{"compound": "copper indium ditelluride", "space_group": "R3m", "method": "DFT (PBEsol)", "V/N [A^3/atom]": 29.5, "expt.": "CuInTe2 (I-42d): volume 29.33 Å³/atom (diffraction)"}
{"compound": "Sc5SiSe4S", "space_group": "C2/m", "method": "MACE-MPA-0 (machine-learned potential)", "V/N [A^3/atom]": 21.6}
{"compound": "MoCrAsP3", "space_group": "Cm", "method": "hybrid DFT (HSE06)", "V/N [A^3/atom]": 13.9}
{"compound": "NiPdTl12", "space_group": "I4/mmm", "method": "MACE-MPA-0 (machine-learned potential)", "V/N [A^3/atom]": 28.5}
{"compound": "ReCr2O6", "space_group": "P4_2/mnm", "method": "SevenNet-0 (machine-learned potential)", "V/N [A^3/atom]": 10.8, "expt.": "volume 10.22 Å³/atom (diffraction)"}
{"compound": "Cu2CdSiS4", "space_group": "Pmn21", "method": "SevenNet-l3i5+D3(BJ) (machine-learned potential)", "V/N [A^3/atom]": 18.7, "expt.": "volume 19.24 Å³/atom (diffraction)"}
{"compound": "Ag3In2Sn2", "space_group": "C2/m", "method": "DFT (r2SCAN)", "V/N [A^3/atom]": 23.2}
{"compound": "Al2B4SbPAs4", "space_group": "Cm", "method": "DFT (r2SCAN)", "V/N [A^3/atom]": 16.9}
{"compound": "Nb12Ta3Mo", "space_group": "Amm2", "method": "PET-OMAD-S (machine-learned potential)", "V/N [A^3/atom]": 17.4}
{"compound": "FeRu5Sn6", "space_group": "C2/m", "method": "PET-OMat-S (machine-learned potential)", "V/N [A^3/atom]": 19.8}
{"compound": "Lu4PdAuCu2", "space_group": "Pm", "method": "hybrid DFT (HSE06)", "V/N [A^3/atom]": 21.5}
{"compound": "RuCoCu2", "space_group": "P4/mmm", "method": "PET-OMat-S (machine-learned potential)", "V/N [A^3/atom]": 12.3}
{"compound": "AgCu2", "space_group": "P3_112", "method": "MACE-MPA-0 (machine-learned potential)", "V/N [A^3/atom]": 14.1}
{"compound": "HfVO4", "space_group": "P2/c", "method": "DFT (PBEsol)", "V/N [A^3/atom]": 10.1}
{"compound": "CsMoTeO6", "space_group": "P312", "method": "DFT (r2SCAN)", "V/N [A^3/atom]": 18.2}
{"compound": "Ir4Ni5", "space_group": "I4/mmm", "method": "hybrid DFT (HSE06)", "V/N [A^3/atom]": 12.1}